Calculated properties

SnGeSe2 [Pmc21] by r²SCAN+rVV10 => calculated smallest direct gap 1.210 eV
titanium dioxide (TiO$_{2}$) [#137] by GW (G₀W₀@LDA) => calculated smallest direct gap 3.957 eV; vs measured: TiO2 (anatase, I41/amd): smallest direct gap 3.5 eV
LuNbO4 [P2/c] by r²SCAN => calculated smallest direct gap 4.066 eV
C$_{5}$Si$_{4}$Sn [#156] by GW (G₀W₀@PBE) => calculated smallest direct gap 3.039 eV
MgZnO2 [Pmn21], +1% biaxial strain in the (001) plane by PBE+D3(BJ) => calculated smallest direct gap 1.838 eV; vs measured: MgZnO2 (alloy, P63mc): band gap 4.5 eV (film)
ScAlN2 [Pna21], -2.25% biaxial strain in the (100) plane, other dimensions held by HSE => calculated smallest direct gap 3.651 eV
CdI2-type hafnium diselenide by GW (G₀W₀@PBE) => calculated smallest direct gap 2.210 eV; vs measured: smallest direct gap 2.02 eV (1T, reflectivity)
CdPbSeTe [#156] by r²SCAN => calculated smallest direct gap 1.354 eV
InGa2AlSe6 [Cm] by HSE06@PBE => calculated smallest direct gap 1.253 eV
Ba$_{2}$HfO$_{4}$ [#139], at p = 4 GPa by HSE06@PBE => calculated smallest direct gap 5.166 eV
wurtzite cadmium sulfide by HSE => calculated smallest direct gap 1.938 eV; vs measured: band gap 2.45 eV (wurtzite, direct)
Al$_{2}$InN$_{4}$Sc [#156] by HSE => calculated smallest direct gap 2.679 eV
α-silver antimony sulfide [#15], -1.5% axial strain in the [001] direction by r²SCAN => calculated smallest direct gap 1.769 eV; vs measured: unstrained AgSbS2 (miargyrite, C2/c): band gap 1.7 eV
PbMgSSe [P-6m2] by HSE => calculated smallest direct gap 2.305 eV
Cr$_{2}$K$_{3}$NaO$_{8}$ [#164], -1% axial strain in the [0001] direction by HSE => calculated smallest direct gap 4.254 eV
C$_{4}$GeSi$_{3}$ [#156], (0001) in-plane biaxial strain of -1.5% by GW (G₀W₀@PBEsol) => calculated smallest direct gap 4.216 eV